First-principles data

compound & space group & case & method & volume per atom [Å³ per atom] & measured \\
\hline
half-Heusler titanium cobalt antimonide & - & P = 6 GPa & r²SCAN+rVV10 & 16.0 & - \\
rhombohedral AlInO₃ & R32 & - & SevenNet-0 (machine-learned potential) & 10.9 & - \\
rhombohedral Ni₃TeO₆ (nickel orthotellurate) & R3 & (0001)-plane biaxial strain: -2% & DFT (PBEsol) & 10.0 & unstrained Ni3TeO6 (R3): volume 10.34 Å³/atom (diffraction) \\
L10 ZnNi & - & - & PET-OMAD-S (machine-learned potential) & 11.5 & volume 12.19 Å³/atom (diffraction) \\
HfZrO4 & Pmmm & - & PET-OMAD-S (machine-learned potential) & 12.5 & - \\
cubic Fe₂Hf & Fd3̄m & - & DFT (PBEsol) & 13.6 & - \\
TiGe & F-43m & - & r2SCAN meta-GGA & 24.7 & - \\
fluorite cadmium fluoride & - & - & PBEsol+D3(BJ) & 12.9 & volume 13.03 Å³/atom (diffraction) \\
monoclinic TiGeO₄ & P2₁/c & -4.5% strain applied along the [100] axis & rev-vdW-DF2 & 10.0 & - \\
tetragonal CdIn₂Se₄ (cadmium indium selenide) & P4̄2m & -1.2% strain applied along the [100] axis & CHGNet 0.3.0 (machine-learned potential) & 31.4 & - \\
monoclinic ordered Mg₀.₂₅Zn₀.₇₅O & Pm & (010)-plane biaxial strain: +0.75% & r2SCAN meta-GGA & 11.9 & - \\
cubic Rb₂PdI₆ (rubidium hexaiodopalladate) & Fm3̄m & -1.5% strain applied along the [111] axis & PET-OMat-S (machine-learned potential) & 41.4 & unstrained Rb2PdI6 (Fm-3m): volume 38.87 Å³/atom (diffraction) \\
TaW2SiGe5 & Cm & - & DFT (PBE) & 15.6 & - \\
monoclinic Sn₄Cu₃Au₄Pd & C2/m & -2.4% strain applied along the [001] axis & DFT-LDA & 17.3 & - \\
Ge4S2SeTe & Pm & +2% biaxial strain in the (001) plane & rev-vdW-DF2 & 24.4 & - \\
trigonal Zr₂HfO₆ & P3̄m1 & - & SevenNet-l3i5 (machine-learned potential) & 11.2 & - \\
orthorhombic TiSi (titanium monosilicide) & Cmmm & - & r2SCAN meta-GGA & 14.4 & - \\
orthorhombic SnAgAu₂ & Amm2 & +4.5% strain applied along the [001] axis & DFT (PBEsol) & 18.5 & - \\
orthorhombic Ba₂OI₂ & Cmmm & - & PET-MAD-S 1.6 (machine-learned potential) & 34.8 & - \\
tetragonal Zr₂BiKO₆ & P4/mmm & - & MACE-MPA-0 (machine-learned potential) & 14.6 & - \\
orthorhombic ordered In₀.₇₅Ga₀.₂₅Te₀.₅Se₀.₅ & F222 & -1% strain applied along the [001] axis & r2SCAN meta-GGA & 29.8 & - \\
NiCu5 & P4/mmm & +0.5% uniaxial strain along [100] & DFT (PBE) & 11.7 & - \\
GaScN2 & P3m1 & - & DFT (PBE) & 13.3 & - \\
tetragonal BiCrO₃ (bismuth chromite) & P4mm & P = 6 GPa & DFT (PBEsol) & 11.3 & BiCrO3 (C2/c) at ambient pressure: volume 11.79 Å³/atom (130 K, diffraction) \\